DFT results

With PET-OMat-S (machine-learned potential), we obtain for chalcopyrite zinc germanium arsenide (under biaxial strain of +2.4% in the (110) plane) a cell volume per atom of 24.4 Å³ per atom. In experiments on unstrained ZnGeAs2 (I-42d), the volume is 22.40 Å³/atom (diffraction).
With PET-OMat-S (machine-learned potential), we obtain for AcK2SbS4 (P2/m, no. 10) a G_VRH of 21.03 GPa, a Hill Young's modulus EH of 52.82 GPa, a VRH Poisson's ratio of 0.256, a vL (polycrystal) of 4.025 km s⁻¹, a vt (polycrystal) of 2.306 km s⁻¹ and a Debye temperature ΘD from the average sound velocity of 247.9 K.
Calculations on LiKTe (Pnma, no. 62) with r2SCAN+SOC yield an enthalpy of formation of -1.23 eV atom⁻¹.
With r2SCAN+D3(BJ), we obtain for BiGa4Sb3 (I4mm, no. 107) (remark: doubtful: it relaxed to a cell whose proportions differ from the given one's by over 8%) a lowest optical-branch frequency at the BZ center (negative for an imaginary mode) of 36.33 1/cm.
Calculations on ordered AgAl0.5In0.5 (R3m, no. 160) with DFT-PBEsol (remark: without LO-TO splitting) yield a highest optical phonon frequency at Γ of 259 1/cm.
With hybrid DFT (HSE06), we obtain for W2Ta (Fd-3m, no. 227) a calculated band-gap energy of 0.00 eV.
Calculations on beta-yttrium disilicate (C2/m, no. 12) (under biaxial strain of +1% in the (001) plane) with DFT-PBEsol yield a cell volume per atom of 13.1 Å³ per atom. Experiment gives unstrained Y2Si2O7 (C2/m) a volume of 12.91 Å³/atom (100 K, diffraction).
Calculations on AlAuBa2O4 (P4/mmm, no. 123) with MACE-MPA-0 (machine-learned potential) (remark: without LO-TO splitting) yield a highest optical phonon frequency at Γ of 568 1/cm.
Calculations on Mg3Nb2O8 (C2/m) (-3% uniaxial strain along [001]) with hybrid DFT (HSE06) yield an a-axis lattice constant of 10.49 Å, a b lattice parameter of 6.135 Å, a c-axis length of 5.024 Å, a crystallographic density Dx of 4.255 g/cm^3, an avg. NN distance rNN of 1.891 Å and a shortest Nb–neighbor distance in the first coordination shell of 1.823 Å.
Calculations on SnNi6Hf (P4/mmm, no. 123) with optB88-vdW yield a cell volume per atom of 13.1 Å³ per atom.
With DFT-PBEsol, we obtain for AlSc2N3 (Immm, no. 71) a B0 of 222 GPa.
With DFT-PBEsol, we obtain for IrCoSb2Te2 (P2_1, no. 4) (remark: doubtful) a harmonic mean of the directional hole effective masses of 0.273 mₑ.
Calculations on BiMoAs (C2/m, no. 12) with DFT (LDA) yield a DOS within ~0.2 eV of EF of 0.615 states/eV per atom.
Calculations on ordered Mg2Sn0.5Si0.5O4 (I-4, no. 82) with DFT (r2SCAN) (remark: doubtful) yield a harmonic mean of the directional hole effective masses of 3.571 mₑ.
Calculations on Hf3CO2 (Immm, no. 71) (under biaxial strain of -1% in the (001) plane) with CHGNet 0.3.0 (machine-learned potential) yield a lowest optical-branch frequency at the BZ center (negative for an imaginary mode) of 64.50 1/cm.
Calculations on AgKCsSb (P2_1/m, no. 11) (under biaxial strain of -2.4% in the (001) plane) with hybrid DFT (HSE06) yield a cell volume per atom of 38.1 Å³ per atom.